DFT results

* cubic CsSnBr3: GGA-PBE volume 41.2 Å³ per atom
* KBiTe2 (R-3m): GGA-PBE K0 25 GPa
* InGa2P3 (Cm): GGA-PBE hole effective mass (harmonic mean over directions) 0.252 m_0
* Hf2ZrNbO8 (Pmm2): PET-OMat-S (machine-learned potential) volume 11.2 Å³ per atom
* vacancy-ordered double perovskite Rb2TeBr6 (Fm-3m): GGA-PBE computed electronic band gap 2.04 eV [experimental value: optical gap 2.07 eV (powder, UV-visible absorption edge)]
* CeZrNi4 (F-43m), +3% uniaxial strain along [111], other dimensions held: LAK computed electronic band gap 0.00 eV
* Zn2SiO4 (I-42d), +3.6% uniaxial strain along [001]: HSE06@PBE computed electronic band gap 4.67 eV [experimental value: unstrained Zn2SiO4 (willemite, R-3): band gap 5.4 eV]
* SnCo3O4 (P3m1): PET-OMat-S (machine-learned potential) volume 13.7 Å³ per atom
* NaAlSi (P4/nmm), -0.75% uniaxial strain along [001]: GGA-PBEsol density of states within about 0.2 eV of the Fermi energy 0.139 states/eV per atom
* TaPO (P21/c): SCAN density of states within about 0.4 eV of the Fermi energy 0.313 states/eV per atom
* TiGe3O8 (C2/m): GGA-PBE computed electronic band gap 1.63 eV
* ordered W0.5Mo0.5SSe (P3m1), at 0.5 GPa: GGA-PBE computed electronic band gap 0.69 eV [experimental value: W0.5Mo0.5SSe (alloy, P63/mmc): optical gap 1.74 eV (nanostructure, UV-Vis absorbance)]